Simulation summary

At the MACE-MPA-0 (machine-learned potential) level, monoclinic Ge$_{2}$MgO$_{4}$Zn (Pm, No. 6) (Pm chemical order, 58% hetero-pairs) shows a volume of 14.8 Å³/atom.

At the r2SCAN level, cubic Ba$_{3}$S$_{6}$W (Fm$\bar{3}$m, No. 225) shows a volume of 29.0 Å³/atom.

At the WC level, orthorhombic Ag$_{2}$Mg (Cmcm, No. 63) (at 4 GPa) (remark: doubtful: it relaxed to a cell whose proportions differ from the given one's by over 8%) shows a volume of 16.6 Å³/atom.

At the LAK level, Zr3AlN (Cmcm) shows a volume of 18.0 Å³/atom.

At the PET-OMat-S (machine-learned potential) level, hexagonal AgAu$_{2}$ (P6$_{3}$/mmc, No. 194) shows a volume of 18.2 Å³/atom.

According to PBE, tetragonal Ba$_{3}$In$_{2}$O$_{6}$ (I4/mmm, No. 139) ((100) plane strained biaxially by -1.6%) has a volume of 17.6 Å³/atom. Experimentally, unstrained Ba3In2O6 (I4/mmm) has a volume of 17.33 Å³/atom (diffraction).

According to PBE, monoclinic CHfNZr (Cm, No. 8) has a volume of 12.4 Å³/atom.

At the PET-OMat-S (machine-learned potential) level, tetragonal Gd$_{2}$MoO$_{8}$Si (I$\bar{4}$, No. 82) shows a volume of 12.3 Å³/atom.

At the PBE level, trigonal Ge$_{2}$PbSi (P3m1, No. 156) shows a volume of 27.6 Å³/atom.

According to SevenNet-l3i5 (machine-learned potential), orthorhombic FeNi$_{2}$Pt (Pmm2, No. 25) (+1.5% uniaxial strain parallel to [100]) has a volume of 12.5 Å³/atom.

At the LDA level, cubic HfO$_{6}$PbSrZr (F$\bar{4}$3m, No. 216) shows a volume of 13.7 Å³/atom.

According to PBE, monoclinic Ru$_{5}$Ta$_{3}$W$_{2}$ (P2/m, No. 10) (at 4 GPa) has a volume of 15.4 Å³/atom.

According to PBE, orthorhombic Hf$_{2}$Nb$_{3}$ (Fmmm, No. 69) ((100) plane strained biaxially by -0.75%) has a volume of 19.5 Å³/atom.

At the SevenNet-0 (machine-learned potential) level, α-GaN (at 2.5 GPa) shows a volume of 11.6 Å³/atom. In experiments on GaN (P63mc) at ambient pressure, the volume is 11.52 Å³/atom (diffraction).

At the PBEsol level, monoclinic B$_{4}$CoPt$_{3}$ (Pm, No. 6) shows a volume of 10.5 Å³/atom.

At the PBEsol+D3(BJ) level, GaBNAs (P-6m2) (at 1 GPa) (remark: doubtful: it relaxed to a cell whose proportions differ from the given one's by over 8%) shows a volume of 15.6 Å³/atom.

At the EAM (force field) level, orthorhombic AuFeNiPt (Pmmm, No. 47) (at 2 GPa) shows a volume of 13.2 Å³/atom.

At the PBEsol level, hexagonal C$_{2}$RuTa (P$\bar{6}$m2, No. 187) (at 3 GPa) shows a volume of 10.2 Å³/atom.

At the PBE level, hexagonal ordered Mg$_{0.5}$Zn$_{0.5}$O (P$\bar{6}$m2, No. 187) shows a volume of 11.6 Å³/atom.

According to PBEsol, cubic AlNb$_{6}$Sb (Pm$\bar{3}$, No. 200) (+1% uniaxial strain parallel to [111]) has a volume of 17.9 Å³/atom.

According to r2SCAN+rVV10, Ge2Ga2Te5 (P-3m1) (+1% biaxial strain in the (0001) plane) has a volume of 27.3 Å³/atom.

At the r2SCAN+rVV10 level, orthorhombic ordered Sn$_{0.5}$Si$_{0.5}$O$_{2}$ (Cmmm, No. 65) ((010) plane strained biaxially by +0.5%) shows a volume of 9.9 Å³/atom.

At the PBE+U level, orthorhombic Co$_{2}$CrO$_{5}$ (Cmcm, No. 63) shows a volume of 10.2 Å³/atom.

At the PET-MAD-S 1.6 (machine-learned potential) level, Al3GaO6 (Cm) (-4.5% biaxial strain in the (010) plane) shows a volume of 9.1 Å³/atom.

At the PET-OMAD-S (machine-learned potential) level, tetragonal C$_{2}$NbV (P4/mmm, No. 123) shows a volume of 10.0 Å³/atom.

At the PBE+D3(BJ) level, trigonal ordered SnSe$_{0.5}$Te$_{1.5}$ (P3m1, No. 156) shows a volume of 29.4 Å³/atom.

According to PBE, orthorhombic O$_{9}$SW$_{2}$ (Cmmm, No. 65) (at 6 GPa) has a volume of 13.0 Å³/atom.

At the PBEsol level, rock-salt TiN (Fm-3m) shows a volume of 9.3 Å³/atom. Experimentally, it has a volume of 9.49 Å³/atom (diffraction).

At the PBE level, cubic AlCo (P2$_{1}$3, No. 198) (-0.5% uniaxial strain parallel to [001]) shows a volume of 12.0 Å³/atom.

At the PBE+rVV10L level, orthorhombic SiTi (Cmmm, No. 65) shows a volume of 14.5 Å³/atom.

According to PBEsol, tetragonal O$_{6}$Pb$_{2}$TiZr (P4/mmm, No. 123) (at 5 GPa) has a volume of 12.8 Å³/atom.

According to PBEsol, tetragonal LaMn$_{2}$Si$_{2}$ (I4/mmm, No. 139) ((001) plane strained biaxially by -3%) has a volume of 16.1 Å³/atom. Experiment gives unstrained LaMn2Si2 (I4/mmm) a volume of 18.03 Å³/atom (diffraction).